Calculated properties

| crystal | space group | system | functional | remark | volume [Å³ per atom] | observed |
|---|---|---|---|---|---|---|
| Ni1 Ta1 W1 | Ima2, No. 46 | - | MACE-MPA-0 (machine-learned potential) | - | 14.9 | - |
| 2H-WS2 | P63/mmc | +3% uniaxial strain along [11-20] | rev-vdW-DF2 | - | 18.3 | unstrained WS2 (P63/mmc): volume 17.68 Å³/atom (diffraction) |
| Ge1 Si1 Sn1 | C2/m, No. 12 | -0.8% biaxial strain in the (100) plane | r2SCAN | - | 25.2 | - |
| Nb3 O8 W1 | Pm-3m, No. 221 | - | vdW-DF-cx | - | 10.3 | - |
| Ga2 Se1 Te2 | Imm2, No. 44 | +2% biaxial strain in the (001) plane | MACE-MPA-0 (machine-learned potential) | - | 31.2 | - |
| Al5 Ni4 Pt1 | P4/mmm, No. 123 | - | r²SCAN-L | - | 12.4 | - |
| Ge2SnS2Se4 | P3m1 | - | rVV10 | - | 23.6 | - |
| Ba2 O6 Ru1 Tl1 | Fm-3m, No. 225 | - | HSE06 | not the ground state | 14.3 | - |
| Fe1 Mn1 Zn4 | P4/mmm, No. 123 | - | HSEsol | doubtful | 13.8 | - |
| Ca4 P1 Sn1 | P4/mmm, No. 123 | - | LDA | - | 29.4 | - |
| CdHgSe2 | Cm | - | Stillinger-Weber (force field) | - | 27.9 | - |
| Bi2 Ge1 Se1 Te3 | R3m, No. 160 | +1.2% biaxial strain in the (11-20) plane | rVV10 | - | 33.2 | - |
| Al1 Hf1 Na1 O4 | I-4, No. 82 | - | MACE-MPA-0 (machine-learned potential) | - | 16.7 | - |
| MgCuInTe3 | Cm | - | MACE-MPA-0 (machine-learned potential) | - | 32.4 | - |
| fluorite-type PtSn2 | Fm-3m | -1.2% biaxial strain in the (110) plane | PBEsol | - | 22.2 | unstrained PtSn2 (Fm-3m): volume 22.19 Å³/atom (diffraction) |
| Ti2PtAl3 | Cmmm | - | TM | - | 15.2 | - |